orthorhombic LaIrPd in No. 74, +3% equibiaxial strain in (001)
functional: r²SCAN
atomic volume: 19.7 Å3/atom

HfZrPt2Pd4 in P4/mmm, +0.8% biaxial strain in the (110) plane
functional: r²SCAN
atomic volume: 16.1 Å3/atom

Ba3Sr3Zn2CdSn3 in Imm2
functional: PET-OMAD-S (machine-learned potential)
atomic volume: 32.9 Å3/atom

CaPb2Zr3O9 in Cmmm, at 4.5 GPa
functional: PET-OMat-S (machine-learned potential)
atomic volume: 14.1 Å3/atom

C15 TiCr$_2$, external pressure of 12 GPa
functional: r²SCAN
atomic volume: 12.5 Å3/atom
expt.: TiCr2 (P63/mmc) at ambient pressure: volume 14.05 Å³/atom (diffraction)

hexagonal ZnIn$_2$GeO$_6$ in No. 187
functional: DFT-LDA
atomic volume: 11.7 Å3/atom

AgScInAl in Pmmm
functional: MACE-MPA-0 (machine-learned potential)
atomic volume: 19.7 Å3/atom

orthorhombic Ag$_2$GeTe$_3$ in No. 36, -4.5% equibiaxial strain in (100)
functional: r²SCAN
atomic volume: 30.0 Å3/atom

Al4ZrTi2O12 in R-3, -1.5% uniaxial strain along [11-20]
functional: r²SCAN
atomic volume: 9.7 Å3/atom

hexagonal ordered Mg$_{0.2}$Hg$_{0.8}$S in No. 186
functional: GGA-PBEsol
atomic volume: 24.9 Å3/atom

Cr3Se4 in P-1, +3% biaxial strain in the (001) plane
functional: GGA-PBEsol
atomic volume: 18.4 Å3/atom

orthorhombic VCr$_2$AlB$_4$ in No. 47
functional: HSE
atomic volume: 8.6 Å3/atom

hexagonal Mn (manganese) in No. 194, external pressure of 10 GPa
functional: GGA-PBEsol
atomic volume: 10.1 Å3/atom
expt.: Mn (I-43m) at ambient pressure: volume 12.21 Å³/atom (298 K, diffraction)

Ba2MgZnAs4 in I-4m2
functional: GGA-PBEsol
atomic volume: 24.9 Å3/atom

tetragonal NbIrGa$_5$ in No. 123
functional: GGA-PBEsol
atomic volume: 16.2 Å3/atom

monoclinic PbLaFeSnO$_6$ in No. 7
functional: GGA-PBEsol
remark: not the ground state
atomic volume: 12.8 Å3/atom